First-principles data

an optimally tuned hybrid (PBE-based) gives Mg2GaSbO6 (R3) a tuned amount of Fock exchange in the short range of 28.1 % and a second central moment of the Wannier function used in the tuning procedure of 0.89 Å².

DFT (r2SCAN) gives CaIr2Ge2 (I4/mmm) a formation energy from the elements of -0.74 eV/atom.

the bands' velocities (r2SCAN, with PBEsol's spin-orbit correction) gives Ta3VRu2 (Cmmm) a r2SCAN plasma frequency of 2.72 eV.

strained cells' stresses (r2SCAN) gives SrB2O4 (Pbcn) a longitudinal modulus C_L as entered in AMSET of 128 GPa.

DFT (r2SCAN) gives the (01-12) surface of Y2Ir3Si (R-3m) a WF of 3.57 eV.

r2SCAN+rVV10 gives Mg3In2Se6 (R3) a crystallographic density D_x of 4.23 g/cm^3, a ΔE vs. competing phases of 39 meV per atom and an E_coh per atom of 3.53 eV/atom.

DFT (r2SCAN) gives Ni6Zn5Al (P2/m) a crystallographic density D_x of 8.43 g/cm^3, a ΔE vs. competing phases of -1 meV per atom, an E_coh per atom of 3.55 eV/atom and a total DOS at the Fermi energy of 0.29 per eV per atom.

phonons alone in r2SCAN, at 300 K gives Sc5Ti3N8 (R-3m) an electronic mean free path ℓ at T = 300 K from r²SCAN, with any spin–orbit coupling correction included of 8.0 nm and an intrinsic (phonon-limited) resistivity ρ at 300 K of 15.90 micro-ohm cm.

DFT (r2SCAN) gives Ba6PdAu2 (Pnnm) a shear elastic modulus of 8 GPa and an elastic modulus of 20 GPa.

Boltzmann equation in r2SCAN predicts that monoclinic SrBiO3 has a proportion of κ_L due to wave-like phonon tunnelling at 300 K (Boltzmann equation, r2SCAN) of 28.95 %, a highest-to-lowest directional ratio of lattice thermal conductivity κ_l at 300 K obtained by solving the BTE with r2SCAN force constants of 1.09, a lattice thermal conductivity along the least conductive direction at 300 K (BTE, r2SCAN) of 1.82 W/mK, an average frequency-normalised phonon linewidth at 300 K (Boltzmann transport, r2SCAN) of 5.59 % and a BTE-calculated mean phonon thermal conductivity κ_ph at 300 K using the r²SCAN functional of 1.90 W/mK.

r2SCANh, of the electrons alone, at long wavelengths gives LiTaO2 (P63/mmc) a birefringence of 1.138 and a refractive index of 2.680.

DFT (r2SCAN) predicts that Pt2AuZn4 (Cmmm) has a crystallographic density D_x of 12.72 g/cm^3, a ΔE vs. competing phases of 13 meV per atom, an E_coh per atom of 3.41 eV/atom and a total DOS at the Fermi energy of 0.25 per eV per atom.

As measured, NaLiSi2O5·2H2O (C2/c) has a volume of 10.04 Å³/atom (diffraction). DFT (r2SCAN) predicts that silinaite (NaLiSi2O5·2H2O) has a V/N of 9.9 A^3/atom.

DFT (r2SCAN) gives LiGd4CuO8 (Cmmm) a formation energy from the elements of -3.01 eV/atom.

the Bethe-Salpeter equation (on r2SCAN's bands) gives Au2(SeO3)2(SeO4) (Cmc21) a S_1 exciton binding energy (BSE) of 1.010 eV, a singlet–triplet exchange splitting of the lowest exciton of 268.8 meV and an energy spacing from the lowest singlet exciton (S_1) to the first nondark one of 492 meV.

r2SCAN+rVV10 predicts that CaCuSeF (P4/nmm) has a crystallographic density D_x of 5.21 g/cm^3, a ΔE vs. competing phases of 3 meV per atom and an E_coh per atom of 4.73 eV/atom.

DFT (r2SCAN) predicts that CdZnGe2P4 (I-4) has a crystallographic density D_x of 4.38 g/cm^3, a ΔE vs. competing phases of 12 meV per atom and an E_coh per atom of 3.20 eV/atom.

DFT (r2SCAN) gives ZnGaAlO4 (Imma) a largest principal value of the r2SCAN BTE lattice thermal conductivity tensor at 300 K of 24.50 W/mK.

As measured, Sb (R-3m) has a cohesive energy of 264 kJ/mol (0 K). As measured, Sb (grey, R-3m) has a density of 6.69 g/cm³. r2SCAN+rVV10 predicts that bcc Sb has a crystallographic density D_x of 7.63 g/cm^3, a ΔE vs. competing phases of 319 meV per atom, an E_coh per atom of 2.48 eV/atom and a total DOS at the Fermi energy of 0.59 per eV per atom.

hybrid DFT (HSE06) predicts that SbB3O6 (C2) has a theoretical minimum direct band gap of 5.85 eV and a theoretical E_g (with SOC) of 5.29 eV.

hybrid DFT (HSE06) predicts that SrLa4ON4 (I4) has a formation energy from the elements of -1.63 eV/atom.

DFT (r2SCAN) gives ScInN2 (P-4m2) a magnetic moment per atom of 0.00 μB per atom.

DFT (r2SCAN) predicts that a (100)-oriented Li3SbO4 surface (P2/c) (remark: may be polar) has a surface energy σ of 3.08 J/m2.

DFT (r2SCAN) predicts that BaAu2O4 (I41/a) has a formation energy from the elements of -1.22 eV/atom.